[DFT-PBE] ordered In₀.₅Sc₀.₅N (#156): volume = 15 Å³ per atom
[DFT-PBEsol] NaSbTe2 (R-3m): volume = 31 Å³ per atom
[GFN1-xTB (tight binding)] ZrSe₂ (#14): volume = 23 Å³ per atom
[PET-OMAD-S (machine-learned potential)] Ga₃V₃N₈ (#174), +2% biaxial strain parallel to (0001): volume = 13 Å³ per atom
[CHGNet 0.3.0 (machine-learned potential)] LuFeCrO₄ (#160), ε_[0001] = +3.6%, uniaxial: volume = 13 Å³ per atom
[DFT-r2SCAN] MoRu₂Ir₂Al₄ (#156), ε_[0001] = -1.5%, uniaxial: volume = 17 Å³ per atom
[DFT-PBE] Ba₂OTe (#166), -0.75% biaxial strain parallel to (11-20): volume = 31 Å³ per atom; vs expt.: unstrained Ba2OTe (P4/nmm): volume = 31.49 Å³/atom (200 K, diffraction)
[SevenNet-0 (machine-learned potential)] ordered Mg₀.₅Cd₀.₅Al₂O₄ (#216), +1.5% biaxial strain parallel to (001): volume = 10 Å³ per atom
[DFT-PBE] SrZrPt2Ga2 (Imm2), at 0.5 GPa: volume = 21 Å³ per atom
[r2SCAN+rVV10] ZrSiO₄ (#113), at a pressure of 2.5 GPa: volume = 10 Å³ per atom; vs expt.: ZrSiO4 (I41/amd) at ambient pressure: volume = 10.93 Å³/atom (diffraction)
[DFT (LDA)] PbGe₂C (#156), at a pressure of 4 GPa: volume = 18 Å³ per atom
[DFT-PBE] CoRuGeSi (#99): volume = 13 Å³ per atom
[WC] Ti₂CdPb (#47), -1.5% biaxial strain parallel to (001): volume = 19 Å³ per atom
[MACE-MPA-0 (machine-learned potential)] GaCrP (#189), ε_[1-100] = +0.8%, uniaxial: volume = 13 Å³ per atom
[EAM (force field)] NiAg₂Al₅ (#25), -2.4% biaxial strain parallel to (001) (remark: doubtful: it relaxed to a cell whose proportions differ from the given one's by over 8%): volume = 16 Å³ per atom
[MACE-MPA-0 (machine-learned potential)] CeNiSn (#62): volume = 21 Å³ per atom; vs expt.: volume = 21.77 Å³/atom (diffraction)
[DFT-PBEsol] HfGeSi₄N₈ (#82): volume = 11 Å³ per atom
[DFT-r2SCAN] NiGeC (#216): volume = 12 Å³ per atom
[PET-MAD-S 1.6 (machine-learned potential)] ordered Zn₀.₂₅Cd₀.₇₅S (#38), Imm2 ordering: volume = 24 Å³ per atom
[DFT-PBEsol] Ti₃MoN₂ (#44), ε_[010] = +0.75%, uniaxial: volume = 12 Å³ per atom
[DFT-PBE] Er₂Fe₃Sn₅ (#72): volume = 21 Å³ per atom
[DFT-PBEsol] IrPd3Si4 (P4mm): volume = 14 Å³ per atom
[rSCAN] NbTi (#221): volume = 17 Å³ per atom
[MACE-MPA-0 (machine-learned potential)] ScInAl2O6 (R3), -1% biaxial strain in the (11-20) plane: volume = 10 Å³ per atom